MoSi2-type Hf2Cu (I4/mmm), Zr substituting for Hf, under -0.8% of biaxial strain in the (001) plane, 5.56% Zr / PBEsol / length of lattice vector a: 3.109 Å / lattice parameter c: 11.14 Å / average bond length at the dopant site (12 nearest neighbors): 2.997 Å / atomic volume change ΔΩ/Ω<sub>0</sub>: 0.051 %
ZrCoNiSi2 (I-4m2) / PBEsol / length of lattice vector a: 3.707 Å / lattice parameter c: 9.674 Å / crystallographic density D<sub>x</sub>: 6.619 g/cm3 / avg. NN distance r<sub>NN</sub>: 2.365 Å / minimum nearest-neighbour distance: 2.239 Å
antimony oxybromide, atomically thin sheet / r2SCAN / length of lattice vector a: 3.806 Å / avg. NN distance r<sub>NN</sub>: 2.545 Å / geometric thickness (center to center of the outermost atoms): 5.594 Å / mean Sb–neighbor distance (4 nearest neighbors): 2.255 Å
rocksalt aluminum arsenide (Fm-3m, #225), cadmium on the aluminum site, substitution level 1/16 / r2SCAN / length of lattice vector a: 5.284 Å / average bond length at the dopant site (6 nearest neighbors): 2.757 Å / atomic volume change ΔΩ/Ω<sub>0</sub>: 1.448 %
alpha-BiLi, lead on the bismuth site, substitution level 1/16 / r2SCAN (remark: doubtful: the k-mesh, or the interpolation on it, may be too coarse) / length of lattice vector a: 3.356 Å / lattice parameter c: 4.186 Å
CHfNZr (R3m, #160), tin on the zirconium site, substitution level 1/7 / PBE / length of lattice vector a: 3.279 Å / lattice parameter c: 16.09 Å / average bond length at the dopant site (6 nearest neighbors): 2.353 Å / atomic volume change ΔΩ/Ω<sub>0</sub>: 0.658 %
NaCl-type potassium iodide / PBEsol / length of lattice vector a: 6.992 Å / crystallographic density D<sub>x</sub>: 3.226 g/cm3 / avg. NN distance r<sub>NN</sub>: 3.496 Å / minimum nearest-neighbour distance: 3.496 Å; vs experiment: a = 7.05 Å (298 K), density 3.13 g/cm³ (B1)
PtGa2 (I4/mmm), under -0.8% of biaxial strain in the (001) plane / PBE / length of lattice vector a: 4.215 Å / lattice parameter c: 6.089 Å
CNTi<sub>2</sub> (R-3m, #166) / LDA / length of lattice vector a: 2.983 Å / lattice parameter c: 14.64 Å / crystallographic density D<sub>x</sub>: 5.377 g/cm3 / avg. NN distance r<sub>NN</sub>: 2.109 Å / minimum nearest-neighbour distance: 2.108 Å
HfO<sub>5</sub>W (Pm, #6), nitrogen on the oxygen site (site 4 of 5), doped with 2.86% nitrogen / r2SCAN (remark: doubtful: the cells may differ in a second way, such as a distortion that only some of them made, so their differences needn't come from the stated change) / length of lattice vector a: 3.873 Å / b: 3.875 Å / lattice parameter c: 6.533 Å / average bond length at the dopant site (3 nearest neighbors): 2.069 Å / atomic volume change ΔΩ/Ω<sub>0</sub>: 2.055 %
Au<sub>2</sub>GaSbSn<sub>2</sub> (P-4m2, #115) / PBEsol / length of lattice vector a: 4.640 Å / lattice parameter c: 6.590 Å / crystallographic density D<sub>x</sub>: 9.633 g/cm3 / avg. NN distance r<sub>NN</sub>: 2.824 Å / mean Sb–neighbor distance (10 nearest neighbors): 3.137 Å
C<sub>5</sub>Hf<sub>3</sub>Nb<sub>3</sub> (Cm, #8), boron on the carbon site (site 1 of 3), doped with 6.67% boron / PBE / length of lattice vector a: 5.610 Å / b: 9.685 Å / lattice parameter c: 5.603 Å / average bond length at the dopant site (6 nearest neighbors): 2.295 Å / atomic volume change ΔΩ/Ω<sub>0</sub>: 0.544 %
AlAs<sub>6</sub>Ga<sub>3</sub>In<sub>2</sub> (P3m1, #156), magnesium on the aluminum site, substitution level 1/4 / r2SCAN / length of lattice vector a: 4.098 Å / lattice parameter c: 20.44 Å / average bond length at the dopant site (4 nearest neighbors): 2.561 Å / atomic volume change ΔΩ/Ω<sub>0</sub>: 0.473 %
TiNb2TaC4 (P2/m), W substituting for Ta, 1 in 4 / r2SCAN / length of lattice vector a: 5.427 Å / b: 3.136 Å / lattice parameter c: 5.431 Å / average bond length at the dopant site (6 nearest neighbors): 2.194 Å / atomic volume change ΔΩ/Ω<sub>0</sub>: -0.547 %
Ga<sub>2</sub>Zr (Cmmm, #65) / PBE / length of lattice vector a: 4.015 Å / b: 12.98 Å / lattice parameter c: 4.147 Å / crystallographic density D<sub>x</sub>: 7.088 g/cm3 / avg. NN distance r<sub>NN</sub>: 2.788 Å / minimum nearest-neighbour distance: 2.750 Å; vs experiment: a = 3.994, b = 12.894, c = 4.123 Å (diffraction, on the paper's own axes)
GeSi<sub>2</sub>Sn (P4/mmm, #123) / PBE / length of lattice vector a: 3.860 Å / lattice parameter c: 5.495 Å / crystallographic density D<sub>x</sub>: 5.020 g/cm3 / avg. NN distance r<sub>NN</sub>: 2.729 Å / minimum nearest-neighbour distance: 2.729 Å